Calculated properties

AuNb5 (space group Cmmm) by DFT-LDA -> near-Fermi-level density of states (DOS, window half-width ≈ 0.4 eV) 0.944 states/eV per atom
Mg2Si (space group Fm-3m), (111) surface, 11.0 Å film by HSE06@PBE -> theoretical lowest direct bandgap 1.841 eV; vs experiment: bulk Mg2Si (antifluorite, Fm-3m): smallest direct gap = 2.27 eV (E0 transition at k = 0, tentative assignment, electroreflectance)
(11-20) GaTa4GeC2 surface (space group P-6m2), 7.9 Å slab by HSE06 hybrid DFT (remark: doubtful: it includes the strain energy of another functional's geometry) -> E_surf 2.65 J/m2
V3NbTa2N6 (space group P-6) by HSE06 hybrid DFT -> near-Fermi-level density of states (DOS, window half-width ≈ 0.4 eV) 0.153 states/eV per atom
Zr2HfMn2S8 (space group C2/m) by DFT (PBEsol) -> cell volume per atom 20.2 A^3/atom
Al6AgNiRu2 (space group Amm2), neutral Ni on the Ru site (NiRu) (next to 9 Al, 1 Ni and 4 Ru), relative to the pure elements, supercell of 30 atoms by HSE06 hybrid DFT (remark: doubtful: it includes the strain energy of another functional's geometry) -> E_f 1.61 eV
LaYOs4 (space group F-43m), neutral La vacancy, 48-atom cell by r2SCAN meta-GGA -> near-Fermi-level density of states (DOS, window half-width ≈ 0.4 eV) 1.064 states/eV per atom
Fe2O3 (space group R-3c) by N12-SX -> maximum site-projected spin moment 0.934 Bohr magnetons; vs experiment: Fe2O3 (α, corundum, R-3c): ordered moment = 5 μB (for Fe)
Ta2O5 (space group Cmmm), Ir-for-Ta substitution (IrTa), 1 out of 8 by HSE06 hybrid DFT -> theoretical HOMO-LUMO energy gap ΔE_HL 1.586 eV, total spin moment per cell 2 Bohr magnetons
Au2AgSn4 (space group R-3m), (10-11) surface, 3.9 Å film by DFT (PBEsol) -> WF 4.38 eV
SnFe8Hf3 (space group Cm), Cu-for-Fe substitution (CuFe) (site 2 of 4), 1 out of 24 by DFT (PBEsol) -> energy of substitution 0.72 eV
(100) AuCuRb2Cl2Br4 surface (space group I4/mmm), 3.7 Å slab by HISS -> conduction band minimum below the vacuum level 4.90 eV
Zn5AgSc4 (space group P4/mmm), neutral Zn monovacancy (VZn) (site 2 of 3), 40-atom host supercell by DFT (PBEsol) -> near-Fermi-level density of states (DOS, window half-width ≈ 0.4 eV) 0.766 states/eV per atom
GaZr4Si (space group P4/mcc) by SevenNet-0 (machine-learned potential) -> cell volume per atom 20.1 A^3/atom
(110) Zn3AuPt2 surface (space group P4/mmm), 4.0 Å slab by r2SCAN meta-GGA -> near-Fermi-level density of states (DOS, window half-width ≈ 0.2 eV) 0.380 states/eV per atom
Ga6P5As (space group P31m), (10-10) surface, 11.6 Å film by SOGGA -> ionization potential 5.25 eV
Sn2CuAuPd, film with its surfaces parallel to the (11-20) planes, about 9 Å thick, orientation given in the ordered crystal's axes, with indium in place of the outermost tin by HSE06 hybrid DFT -> near-Fermi-level density of states (DOS, window half-width ≈ 0.2 eV) 0.328 states/eV per atom
TiS3, freestanding sheet by rev-vdW-DF2 -> theoretical largest gap near E_F 0.287 eV, theoretical HOMO-LUMO energy gap ΔE_HL 0.287 eV
TiZrSi2Se2 (space group P4mm), neutral Ti monovacancy (VTi), relative to the pure elements, supercell of 48 atoms by TM (remark: doubtful: it includes the strain energy of another functional's geometry) -> E_f 4.06 eV
IrPdNi2Si2 (space group P4mm), Ge substituting for Si (next to 1 Ir, 4 Ni and 4 Pd), 1 in 8 by r²SCAN+SOC -> near-Fermi-level density of states (DOS, window half-width ≈ 0.4 eV) 0.399 states/eV per atom
alpha-MoNiO4 by DD-RSH-CAM -> theoretical largest gap near E_F 4.855 eV, theoretical HOMO-LUMO energy gap ΔE_HL 4.855 eV, maximum site-projected spin moment 1.814 Bohr magnetons; vs experiment: band gap = 2.35 eV (monoclinic alpha-MoNiO4, powder, UV-Vis absorption), ordered moment = 1.45 μB (for Ni, 1.5 K, neutron powder diffraction)
Ni4PtCo4 (space group I4/mmm) by r2SCAN meta-GGA -> total magnetic moment per atom 1.19 μB/atom
W4TaZr (space group P6_3mc) by PET-OMat-S (machine-learned potential) -> cell volume per atom 18.1 A^3/atom
Mg2Ge2PSb3 (space group C2) by DFT (PBEsol) -> cell volume per atom 28.5 A^3/atom
cubic SnCa2 (space group Fm-3m), P-for-Sn substitution (PSn), 1 out of 8 by r2SCAN meta-GGA (remark: doubtful: the moment doesn't fit the electron count, so bands are partly filled on this k-mesh) -> total spin moment per cell 0.778 Bohr magnetons, maximum site-projected spin moment 0.020 Bohr magnetons
Zn4CuHf5 (space group P4/mmm) by HSE06 hybrid DFT (remark: doubtful: it includes the strain energy of another functional's geometry) -> ΔH_f -0.15 eV atom⁻¹
BiScCd (space group P4/nmm) by r2SCAN meta-GGA -> cell volume per atom 26.5 A^3/atom
Pt6Ba2SiAs (space group R-3m) by MACE-MPA-0 (machine-learned potential) -> shear modulus (VRH average) 30.99 GPa, VRH-averaged elastic modulus E 85.18 GPa, c11 172.6 GPa, c12 98.04 GPa, c13 80.45 GPa, c33 156.9 GPa
Ni3Pt3Fe2 (space group Pmmm), neutral interstitial B atom (B_{i}), 32-atom host supercell by r2SCAN meta-GGA -> max. displacement of host atoms 0.179 angstrom
(100) Al4Ni2PtIr surface (space group I4mm), 4.1 Å slab by DFT (PBEsol) -> near-Fermi-level density of states (DOS, window half-width ≈ 0.2 eV) 0.633 states/eV per atom
MnBa3Ge2O8 (space group P-3m1), neutral Ba monovacancy (VBa) (23-fold site), 28-atom host supercell by LDA+U (remark: doubtful: the cell's symmetry or starting geometry may have kept it from a lower structure) -> theoretical largest gap near E_F 2.087 eV, theoretical HOMO-LUMO energy gap ΔE_HL 0.000 eV
δ-MoN (space group P6_3mc) by DFT-LDA -> near-Fermi-level density of states (DOS, window half-width ≈ 0.4 eV) 0.392 states/eV per atom